First-principles data

With DFT (PBEsol), we obtain for a neutral Ge-site vacancy (V<sub>Ge</sub>) in a sheet of GeSb<sub>2</sub>SeTe<sub>3</sub> (28 atoms/cell) (remark: doubtful) a work function φ of 5.85 eV. Calculations on Ba substituting for Y (Ba<sub>Y</sub>) in tetragonal yttrium oxychloride (sublattice concentration 1/8) with DFT (r2SCAN) yield an a of 3.878 Å, a c lattice constant of 7.260 Å, an avg. dopant–NN distance (4 neighbors) of 2.626 Å and a relative change in mean atomic volume of 7.691 %. With DFT (PBE), we obtain for Al<sub>9</sub>AuPd<sub>5</sub> (No. 157) (middle pair) a density of states within about 0.4 eV of the Fermi energy of 0.226 states/eV per atom and a defect pairing energy (negative when pairing is favourable) of 0.064 eV. With MACE-MPA-0 (machine-learned potential), we obtain for GeNiPd (001) (No. 129) (18.9 Å thick film) a surface energy of 1.19 J/m². With DFT (PBEsol), we obtain for Li (lithium) (No. 229) a density of states within about 0.4 eV of the Fermi energy of 0.477 states/eV per atom. Calculations on MgO<sub>3</sub>Sn<sub>2</sub> (No. 67) with rev-vdW-DF2 yield a V/N of 18.1 Å³/atom. With PBE+D3(BJ), we obtain for La substituting for Hf in HfPt2Se3Te3 (P3m1) (1 in 4) (remark: doubtful: the average over energy may be far from the value at the Fermi level itself, and can even change the other way) a density of states within about 0.4 eV of the Fermi energy of 0.262 states/eV per atom. With DFT (LDA), we obtain for a sheet of PbS<sub>2</sub>Sn (No. 38) (1-layer-thick film) (remark: doubtful) an ionization potential of 4.27 eV. Calculations on CrN<sub>4</sub>Ti<sub>3</sub> (No. 123) with DFT (r2SCAN) yield an a of 2.988 Å and a c lattice constant of 8.422 Å. Calculations on C substituting for N (next to 1 P) in TiPN3 (Amm2) (1 in 18) with DFT (PBE) yield a net spin magnetic moment per cell of 1 Bohr magnetons and a maximum site-projected spin moment of 0.242 Bohr magnetons. With DFT (PBEsol), we obtain for neutral antisite Te on the Se sublattice (Te<sub>Se</sub>) in SeTe<sub>2</sub>Zn<sub>3</sub> (No. 119) (30-atom cell, chemical potentials of the pure elements) an E<sub>form</sub> of 0.46 eV. With revPBE, we obtain for neutral interstitial O (O<sub>i</sub>) in Al<sub>2</sub>GaN<sub>4</sub>Y (No. 156) (32-atom cell, chemical potentials of the pure elements) (remark: doubtful: it includes the strain energy of another functional's geometry) an E<sub>form</sub> of -0.30 eV. Calculations on ClLi<sub>4</sub>N (11-20) (No. 166) (7.2 Å thick film) with DFT (r2SCAN) yield an E<sub>vac</sub> − E<sub>CBM</sub> of 1.72 eV. Calculations on a neutral C interstitial in Zr2W2C3 (R3m) (28-atom cell) with r2SCAN+SOC yield a density of states within about 0.4 eV of the Fermi energy of 0.326 states/eV per atom. With DFT (PBE), we obtain for a (001) film of CrB (chromium monoboride) (about 7 Å thick, with vanadium in place of the outermost chromium) a calculated bandgap of 0.00 eV. Calculations on MnRbTe<sub>2</sub> (100) (No. 119) (4.3 Å thick film) with DFT (PBEsol) yield a calculated bandgap of 0.00 eV. With DFT (PBEsol), we obtain for C<sub>3</sub>NbTaTi (No. 44) a density of states within about 0.2 eV of the Fermi energy of 0.314 states/eV per atom. With MACE-MPA-0 (machine-learned potential), we obtain for CoCuNi (11-20) (No. 156) (6.2 Å thick film) a surface energy of 2.17 J/m². Calculations on YScInN3 (I4mm) with DFT (r2SCAN) yield a hole effective mass (harmonic mean over directions) of 0.405 m₀. With SevenNet-l3i5 (machine-learned potential), we obtain for the (001) face of argutite (germanium dioxide) (7.3 Å thick film) a surface energy of 1.93 J/m². With r2SCAN+D3(BJ)-ATM, we obtain for a neutral C-site vacancy (V<sub>C</sub>) (site 4 of 4) in SnC (tin carbide) (No. 186) (48 atoms/cell) (remark: doubtful) a net spin magnetic moment per cell of 0.250 Bohr magnetons and a maximum site-projected spin moment of 0.011 Bohr magnetons. Calculations on the (10-10) face of greenockite (cadmium sulfide) (14.6 Å thick film) with PET-OMat-S (machine-learned potential) yield a surface energy of 0.32 J/m². With MS2, we obtain for alpha-Sn (Fd-3m) a density of states within about 0.4 eV of the Fermi energy of 0.087 states/eV per atom. Calculations on Br substituting for O (site 3 of 5) in Zn2VAsO7 (Cm) (1 in 21) with DFT (PBEsol) yield a mean dopant–nearest-neighbour distance of 2.381 Å and a relative change in mean atomic volume of 4.417 %. With DFT (PBEsol), we obtain for Se substituting for S (Se<sub>S</sub>) (next to 3 Cd and 3 Zn) in CdMgS<sub>3</sub>Zn (No. 156) (sublattice concentration 1/12) an energy of substitution of 0.32 eV. Calculations on neutral antisite C on the P sublattice (C<sub>P</sub>) in CNb<sub>3</sub>P<sub>2</sub> (No. 155) (24 atoms/cell) with DFT (PBEsol) yield a mean radial displacement of the defect's first coordination shell (positive outward) of -0.140 Å and a maximum host-atom displacement of 0.210 Å. Calculations on S<sub>6</sub>SeSn<sub>4</sub>Te (No. 160) with PBE+D3(BJ) yield a V/N of 24.7 Å³/atom. Calculations on a sheet of GeSSe (No. 156) (3-layer-thick film) with PBE+D3(BJ) (remark: doubtful) yield a work function φ of 5.98 eV. Calculations on CuPt-ordered Ga2PAs (R3m) with HSEsol yield a calculated bandgap of 1.83 eV. Measurements on GaP0.5As0.5 (alloy, F-43m) find a band gap of 2.05 eV. With optB88-vdW, we obtain for vanadium substituting for Nb (site 2 of 3) in Nb<sub>3</sub>S<sub>4</sub>Se<sub>4</sub>Ta (No. 156) (sublattice concentration 1/9) a net spin magnetic moment per cell of 1.495 Bohr magnetons and a maximum site-projected spin moment of 0.879 Bohr magnetons. Calculations on epsilon-Ag<sub>3</sub>Sn with DFT (PBEsol) yield an E<sub>form</sub> of -0.05 eV per atom. Experimentally, it has a formation enthalpy of -18.8 kJ/mol, or -0.0486 eV per atom (extrapolated from measurements at 327 to 427 K, at 298 K, by electromotive force measurements). Calculations on AgAuMg<sub>5</sub>Zn<sub>5</sub> (No. 6) with PET-OMAD-S (machine-learned potential) yield a shear modulus (VRH average) of 23.39 GPa, an E<sub>Hill</sub> of 61.57 GPa, a maximum phonon frequency at Γ (simulation cell) of 314.8 cm^-1 and a mixing energy relative to Mg<sub>5</sub>Ag<sub>2</sub>Zn<sub>5</sub> and Mg<sub>5</sub>Au<sub>2</sub>Zn<sub>5</sub> in the Pm structure of -4.086 meV atom⁻¹.